DFT results

With r2SCAN+rVV10, we obtain for orthorhombic Ga₂Sc (Cmmm) a cell volume per atom of 17.5 Å³/atom. In experiments on Ga2Sc (Imma), the volume is 18.06 Å³/atom (diffraction).